Simulation summary

formula; symmetry; system; theory; V/N [Å^3/atom]; measured
orthorhombic VNb2C2; Immm, No. 71; -; HSE06 hybrid DFT; 11.9; -
zinc-blende BeSe; F-43m, No. 216; -; DFT (PBEsol); 16.9; -
tetragonal HfRh2Pd; P4/mmm, No. 123; -; HSE06 hybrid DFT; 15.1; -
tetragonal NaTaN2; I-42d, No. 122; -; DFT (PBEsol); 15.6; -
fluorite ThO2; -; P = 6 GPa; r2SCAN meta-GGA; 14.2; ThO2 (Fm-3m) at ambient pressure: volume 14.57 Å³/atom (diffraction)
Hf4Au4InGa3; P-43m; at 2 GPa; HSE06 hybrid DFT; 20.4; -
trigonal MgZnO2; P3m1, No. 156; uniaxial strain ∥ [0001]: +4.5%; vdW-DF-cx; 12.3; -
tetragonal LaPt2Si2; I4/mmm, No. 139; -; HSE06 hybrid DFT; 18.2; -